formula	space group	case	experimental value	functional	result
TaCr2	Fd-3m	+2% uniaxial strain along [111]	unstrained TaCr2 (C15, Fd-3m): a = 6.95 Å; unstrained TaCr2 (phase not stated): density = 11.23 g/cm³ (X-ray density)	r2SCAN	unit-cell parameter a 6.910 Å; mass density 11.48 g/cm³; average nearest-neighbour interatomic distance 2.569 Å; shortest bond length from Ta to its first coordination sphere 2.842 Å; longest center-to-vertex distance in the Ta coordination polyhedron 3.037 Å; mean lateral strain ε$_{lat}$ -0.648 %
CaAuAlSi2	I-4m2, No. 119	-	-	LDA	N(E) within ~0.2 eV of E$_{F}$ 0.240 states/eV per atom
rhombohedral MgCu$_{4}$S$_{3}$Te$_{2}$	No. 160	-	-	PBEsol	V/N 20.5 Å³/atom
hexagonal ordered Mg$_{0.5}$Zn$_{0.5}$O	No. 187	biaxial ε$_{∥}$ = +1%, (10$\bar{1}$0) plane	Mg0.5Zn0.5O (alloy): band gap = 4.5 eV (film)	HSE06	computed energy gap 2.81 eV
monoclinic Cs$_{3}$NaAuI$_{2}$Cl	No. 6	-	-	DD-r2SCANH	computed energy gap 5.27 eV
tetragonal HfTiAg	No. 129	-	-	MACE-MPA-0 (machine-learned potential)	heat of formation -0.06 eV/atom
monoclinic SnC$_{3}$Si$_{6}$	No. 8	-	-	PET-OMAD-S (machine-learned potential)	V/N 15.0 Å³/atom
Ba3MoO6	C2/m	-	-	PBEsol	shear sound speed (polycrystalline) 1.902 km/s; elastic Debye temperature θ$_{D}$ 251.9 K
orthorhombic Sc$_{3}$In$_{2}$AlN$_{6}$	No. 38	-	-	r2SCAN	V/N 11.4 Å³/atom
rhombohedral La$_{2}$PtSe	No. 166	-	-	MACE-MPA-0 (machine-learned potential)	bulk modulus 61 GPa
hexagonal iron germanide	No. 191	-3.6% axial strain in the [1$\bar{1}$00] direction	unstrained FeGe (cubic B20, P213): saturation moment per atom = 0.5 μB	WC	total magnetic moment per atom 0.68 μ_B/atom
rock-salt sodium chloride	No. 225	biaxial ε$_{∥}$ = +1.6%, (110) plane	-	LDA	elastic strain energy 1.893 meV per atom; mean in-plane stress σ$_{∥}$ (positive = tensile) 0.903 GPa
orthorhombic BeZnS$_{2}$	No. 31	-	-	SG4	total (electronic + ionic) dielectric constant 8.3
orthorhombic Rb$_{2}$PdF$_{3}$Cl	No. 38	-	-	HSE06	V/N 23.5 Å³/atom
rhombohedral BaZnNiGa	No. 160	-	-	MACE-MPA-0 (machine-learned potential)	softest optical mode frequency at q = 0 (negative if unstable) 43.93 cm⁻¹
cubic CaLaRh$_{2}$	No. 225	-	-	r2SCAN	electrical resistivity at 300 K 13.5 μΩ cm